TiNb9 [P4/mmm] by SevenNet-l3i5 (machine-learned potential) => formation energy 0.00 eV per atom
FeN3O3Br [P63mc] by DFT-PBEsol (remark: doubtful) => hole mass (harmonic mean over directions) 4.860 m_e
InGa3PAs2Sb [P1] by hybrid DFT (HSE06) => volume 24.8 Å³ per atom
B19 TiAu, at 5 GPa by PBEsol+DMFT => largest lasting moment of a d shell in the paramagnet 0.466 μB, largest instantaneous moment of a d shell 1.718 μB, mass enhancement of the quasiparticles 1.495
CsTlIn2ICl3 [P1], P1 order with 45% unlike pairs by HISS (remark: doubtful: it includes the strain energy of another functional's geometry) => energy relative to the Pm order -21.91 meV/atom
TaMo2B2 (tantalum molybdenum boride) [P4/mbm], +1.6% biaxial strain in the (001) plane by HISS => volume 11.8 Å³ per atom
Al2Ga2Sb3As [P3m1] by PET-OMat-S (machine-learned potential) => formation energy -0.19 eV per atom
C18H22Al2O4Se2 [P-1], at 4 GPa by HSE06+D3 => calculated band gap 4.45 eV
Y2Pt5P2 (yttrium platinum phosphide) [P4/mmm] by DFT (r2SCAN) => density 13.23 g/cm³, mean distance to the nearest neighbour 2.558 Å, lattice constant a 4.161 Å, lattice constant c 8.809 Å, mean distance from the Pt site to its first shell of neighbours 2.779 Å
MnGa2S2Se2 [P1] by LC-ωPBE => shear modulus (Hill average) 24.78 GPa, Young's modulus (Hill average) 62.90 GPa, largest spin moment on one atom 4.473 μB, Poisson's ratio (Hill average) 0.269, longitudinal speed of sound in a polycrystal 4.278 km/s, transverse speed of sound in a polycrystal 2.404 km/s
C15 ZrW2 by DFT-PBEsol => calculated band gap 0.00 eV; vs experiment: band gap = 0 eV (a metal, no gap)
V3W5 [Im-3m] by MACE-MPA-0 (machine-learned potential) => volume 15.1 Å³ per atom
Ge2Se3 [R-3] by rev-vdW-DF2 => volume 23.6 Å³ per atom
MgCd4S3Se2 [R3m] by MACE-MPA-0 (machine-learned potential) (remark: without LO-TO splitting) => highest zone-center phonon 338 cm⁻¹
CoPd7 [Fm-3m] by DFT-PBEsol => elastic constant C44 100.0 GPa, largest spin moment on one atom 2.164 μB, Poisson's ratio (Hill average) 0.345, longitudinal speed of sound in a polycrystal 5.039 km/s, transverse speed of sound in a polycrystal 2.449 km/s, elastic Debye temperature 338.5 K
alpha-cobalt metal [P63/mmc] by EAM (force field) => volume 11.1 Å³ per atom; vs experiment: volume = 11.07 Å³/atom (diffraction)
Ac2HfN2S2 [I4/mmm], +1.5% uniaxial strain along [001] by MN15-L => calculated band gap 1.34 eV
CaLaGaSi (calcium lanthanum gallium silicide) [Amm2] by DFT (r2SCAN) => lattice constant a 4.094 Å, lattice constant b 4.557 Å, lattice constant c 11.15 Å, density 4.418 g/cm³, mean distance to the nearest neighbour 2.860 Å
LaNiGe [P63/mmc] by MACE-MPA-0 (machine-learned potential) => formation energy -0.72 eV per atom
C26H18N4Ni [Cmc21] by hybrid DFT (HSE06) => calculated band gap 2.25 eV
Hf3B2 (hafnium boride) [P4/mbm] by DFT-PBEsol => volume 14.3 Å³ per atom
CsIF [I4/mmm] by PET-MAD-S 1.6 (machine-learned potential) => shear modulus (Hill average) 6.65 GPa, Young's modulus (Hill average) 17.79 GPa, elastic constant C11 23.14 GPa, elastic constant C12 9.72 GPa, elastic constant C13 13.78 GPa, elastic constant C33 60.65 GPa
AgScTe2 (silver scandium telluride) [I-42d] by DFT-PBEsol => volume 32.5 Å³ per atom
Rb3NbSe3Te [R3m] by DFT-PBEsol => volume 36.0 Å³ per atom